DFT results

formula  space group  system  theory  remark  result  expt.
Sn4SSe3  Pmm2  on the lattice of Zn4SSe3  DFT-r2SCAN  -  N(E) within ~0.2 eV of E_F 0.371 states/eV per atom  -
ordered FeS0.25Te0.75  Pmm2  -  PBE+D3(BJ)  -  N(E) within ~0.2 eV of E_F 0.684 states/eV per atom; spin polarization around the Fermi energy 1.64 %; largest local spin magnetic moment μ_spin 2.022 μ_B  -
hcp Fe  P63/mmc  -  PW91  doubtful  cell volume per atom 10 Å³ per atom  Fe (Im-3m): volume = 11.77 Å³/atom (300 K, diffraction)
Sr6N2BiAs  Fm-3m  -  HSE06@PBE  -  computed smallest direct gap 1.309 eV  -